Computed values

r2SCAN gives CsKAgF5 (space group Pmmm) (3 + 3 superlattice) a V/N of 20 Å³ per atom.
BEEF-vdW predicts that ZnCdTi2O6 (space group R3) (2 + 2 superlattice) has a V/N of 11 Å³ per atom.
PET-MAD-S 1.6 (machine-learned potential) gives MgGeSbAs (space group I2₁2₁2₁, no. 24) (superlattice with a 1 + 1 repeat) a V/N of 28 Å³ per atom.
r2SCAN gives GaAlN₂ (space group R3m, no. 160) (superlattice with a 1 + 1 repeat) a V/N of 11 Å³ per atom.
HSE03 gives PbSnTi₆ (space group F4₁32, no. 210) (superlattice with a 2 + 2 repeat) a V/N of 18 Å³ per atom.
r2SCAN gives 4H-zinc(II) sulfide a V/N of 20 Å³ per atom. In experiments on it, the volume is 19.81 Å³/atom (4-layer polytype, diffraction).
HSE06 gives 2H-silver gallium oxide a V/N of 12 Å³ per atom. In experiments on AgGaO2 (Pna21), the volume is 13.59 Å³/atom (293 K, diffraction).
SCAN predicts that rhombohedral potassium niobium oxide (space group R3m, no. 160) has a V/N of 13 Å³ per atom. Measurements on KNbO3 (P4mm) find a volume of 12.98 Å³/atom (diffraction).
MS-B86bl gives InAlSe₂ (space group Pmmn, no. 59) (superlattice with a 2 + 2 repeat) a V/N of 25 Å³ per atom.
MS-B86bl predicts that Au₂KFrTe₂ (space group P3̄m1, no. 164) has a V/N of 36 Å³ per atom.
PET-OMat-S (machine-learned potential) predicts that Hf4InGa (space group C2/m) has a V/N of 21 Å³ per atom.
GAM predicts that Ru₂Pt₅Pd₅ (space group Pmmm, no. 47) (superlattice with a 1 + 1 repeat) has a V/N of 15 Å³ per atom.
HISS predicts that Ta2Pd5Ir5 (space group P2/c) (2 + 2 superlattice) has a V/N of 15 Å³ per atom.
r2SCAN gives Zn2TeSe (space group I-42d) a V/N of 26 Å³ per atom.
PET-OMat-S (machine-learned potential) gives In₂CuNi₅ (space group R3̄m, no. 166) a V/N of 13 Å³ per atom.
MACE-MPA-0 (machine-learned potential) gives MoPt2Pd2 (space group C2/m) a V/N of 15 Å³ per atom.
MACE-MPA-0 (machine-learned potential) gives PdPtMo (space group Imm2, no. 44) a V/N of 15 Å³ per atom.
r2SCAN predicts that Au₂Cu₂Cd₂Pd (space group Pmm2, no. 25) (superlattice with a 1 + 1 repeat) has a V/N of 18 Å³ per atom.
r2SCAN gives 3C-SiC (space group F-43m) a V/N of 10 Å³ per atom. As measured, it has a volume of 10.35 Å³/atom (diffraction).
PET-MAD-S 1.6 (machine-learned potential) gives SnZnGePAs (space group P1, no. 1) a V/N of 22 Å³ per atom.
PBEsol predicts that Ni₂CoFeMn₄ (space group Pmmm, no. 47) (superlattice with a 1 + 1 repeat) (remark: doubtful) has a V/N of 10 Å³ per atom.
r2SCAN gives GaAlFe₄Ti₂ (space group P4/mmm, no. 123) (superlattice with a 1 + 1 repeat) a V/N of 12 Å³ per atom.
SevenNet-l3i5 (machine-learned potential) gives Rh₄La₂Si₄ON (space group P4/nmm, no. 129) (superlattice with a 2 + 2 repeat) a V/N of 16 Å³ per atom.
LDA gives HgAgHf₄N₂ (space group P6̄m2, no. 187) (superlattice with a 1 + 1 repeat) a V/N of 15 Å³ per atom.
HSE06 predicts that YScN2 (space group P4/nmm) (2 + 2 superlattice) has a V/N of 13 Å³ per atom.
r2SCAN+SOC predicts that Nb₆TeS (space group Pm3̄, no. 200) (superlattice with a 1 + 1 repeat) has a V/N of 17 Å³ per atom.
r2SCAN predicts that InSb (space group P4/nmm) (remark: doubtful: it relaxed to a cell whose proportions differ from the given one's by over 8%) has a V/N of 30 Å³ per atom. Experiment gives InSb (F-43m) a volume of 33.98 Å³/atom (diffraction).
PBEsol gives NbAsP (space group P2/c, no. 13) (superlattice with a 2 + 2 repeat) a V/N of 17 Å³ per atom.
PBEsol gives Mo₅Nb (space group C2/m, no. 12) a V/N of 16 Å³ per atom.
PBEsol gives Pb₃Sn₃S₂Te₄ (space group Pm, no. 6) a V/N of 30 Å³ per atom.
r2SCAN gives yttrium disulfide (YS₂) (space group Immm, no. 71) a V/N of 23 Å³ per atom.
r2SCAN predicts that MgPb2SnSe4 (space group C2/m) has a V/N of 27 Å³ per atom.